According to HSE06, Pb2Ge7Si3 (space group P3m1) has a volume of 24.7 Å³ per atom.

At the mTASK level, CsAgF₂ (space group #166) (in the RbAgF₂ lattice) shows a calculated smallest direct gap of 5.710 eV.

At the PET-OMAD-S (machine-learned potential) level, Ti₃Ga (space group #223) shows an energy of formation of -0.34 eV per atom.

At the HSE06 level, chalcopyrite lithium aluminum ditelluride shows a density of 4.006 g/cm³, a mean distance to the nearest neighbour of 2.659 Å, a lattice constant a of 6.368 Å, a lattice constant c of 11.82 Å and a mean distance from Te to its 4 nearest neighbours of 2.695 Å. When it is measured, a = 6.351, c = 11.691 Å.

At the r2SCAN level, HfNi₅ (space group #65) (under biaxial strain of -3% in the (100) plane) (remark: doubtful: the average over energy may be far from the value at the Fermi level itself, and can even change the other way) shows a density of states within about 0.2 eV of the Fermi level of 0.938 states/eV per atom.

At the HSE06 level, Ir2Ni (space group P-3m1) (-1% uniaxial strain along [11-20]) shows a lowest optical phonon at the zone centre (negative if imaginary) of 94.46 cm⁻¹.

At the vdW-DF3-opt2 level, AgBiSTe (space group R3m) (remark: doubtful: it includes the strain energy of another functional's geometry) shows an energy of formation of -0.22 eV per atom.

At the r2SCAN level, ZrAl3-type Pd3In (space group I4/mmm) (+2% biaxial strain in the (100) plane, other dimensions held) shows a calculated band gap of 0.00 eV.

According to HSE12s, In₈SnPb (space group #12) (-2.4% equibiaxial strain in (010), other strain components zero) has a density of states within about 0.2 eV of the Fermi level of 0.395 states/eV per atom, an energy relative to the unstrained cell of 9.395 meV/atom and a mean in-plane stress, positive in tension of -2.426 GPa.

At the revPBE0 level, ZnIn₂SnN₄ (space group #82) shows a calculated smallest direct gap of 1.409 eV.

At the r2SCAN level, Ag2ZnGeS4 (space group I-42m) shows a calculated band gap of 1.01 eV. As measured, it has a band gap of 2.5 eV (tetragonal).

At the HSE06 level, Na2CaMgAs2 (space group P-4m2) (remark: doubtful) shows a hole mass (harmonic mean over directions) of 2.156 m_e.

According to SevenNet-l3i5 (machine-learned potential), SnTl₂Se₂O₈ (space group #166) has a bulk modulus of 18 GPa.

According to PBEsol, GaZrCN (space group #160) (remark: doubtful: the cell is unstable against strain in DFT) has an elastic constant C11 of 283.6 GPa, an elastic constant C12 of 8.96 GPa, an elastic constant C13 of -34.88 GPa, an elastic constant C33 of 89.57 GPa and an elastic constant C44 of -82.81 GPa.

According to mBEEF, Er₂AsO₂ (space group #139) (remark: doubtful: it includes the strain energy of another functional's geometry) has an energy of formation of -2.60 eV per atom.

According to rev-vdW-DF2, CuGa₃Sb₂Te₂ (space group #115) has an energy of formation of -0.18 eV per atom.

At the PBEsol level, Cd₄Mg₃Se₂Te₅ (space group #160) shows a volume of 31.9 Å³ per atom.

According to r²SCAN+rVV10, AgCr₂BiCl₈ (space group #97) (remark: not the ground state) has an energy of formation of -1.19 eV per atom.

According to OFR2, L12 Ni₃Sn (space group #221) (under biaxial strain of -1.5% in the (001) plane) has a volume of 12.3 Å³ per atom. As measured, unstrained Ni3Sn (Pm-3m) has a volume of 13.03 Å³/atom (diffraction).

According to r2SCAN, In2Ga2PSbAs2 (space group Pm) has a volume of 26.3 Å³ per atom.

According to PBEsol, L12 Pt₃Sn (space group #221) (under biaxial strain of +2% in the (001) plane) has a density of states within about 0.2 eV of the Fermi level of 0.283 states/eV per atom, a mean Fermi velocity of 3.360 10⁵ m/s, an energy relative to the unstrained cell of 9.156 meV/atom and a mean in-plane stress, positive in tension of 4.321 GPa.

At the PBEsol level, Y₄ZrScZn₆ (space group #12) (remark: without LO-TO splitting) shows a top optical phonon of 191 cm⁻¹.

At the r2SCAN level, WRu2Ni (space group P4/mmm) (on the lattice of NbRu2Ni) shows a density of states within about 0.2 eV of the Fermi level of 0.558 states/eV per atom, a mean Fermi velocity of 4.771 10⁵ m/s and a largest spin moment on one atom of 0.000 μB.

At the r2SCAN level, KBi2NbO6 (space group C2/m) (remark: doubtful) shows a mean electron mass of 1.65 electron masses.

According to LDA, Hf₄MoPd (space group #123) has a density of states within about 0.2 eV of the Fermi level of 1.222 states/eV per atom.

At the PET-OMat-S (machine-learned potential) level, Al3P2Sb (space group I-4m2) (remark: without LO-TO splitting) shows a top optical phonon of 402 cm⁻¹.

At the LDA level, Cu₂As (space group #225) shows a volume of 14.4 Å³ per atom. Experiment gives Cu2As (P4/nmm) a volume of 14.21 Å³/atom (diffraction).

According to Stillinger-Weber (force field), Hg₅Se₂Te₃ (space group #160) has a bulk modulus of 46 GPa.

According to HSE06, WNi₃ (space group #139) (remark: doubtful: it includes the strain energy of another functional's geometry) has an energy of formation of 0.08 eV per atom.

According to SevenNet-l3i5+D3(BJ) (machine-learned potential), Hf2TiS4Se2 (space group P3m1) has a bulk modulus of 43 GPa.

At the HSEsol level, In2GaTe2Se (space group P-3m1) (+3% biaxial strain in the (11-20) plane) shows an energy relative to the unstrained cell of 12.03 meV/atom and a mean in-plane stress, positive in tension of 2.486 GPa.

At the PBEsol level, Be₂C₃ (space group #58) ([010] axis strained uniaxially by +2.4%) shows an energy relative to the unstrained cell of 2.952 meV/atom and a uniaxial stress, positive in tension of 4.815 GPa.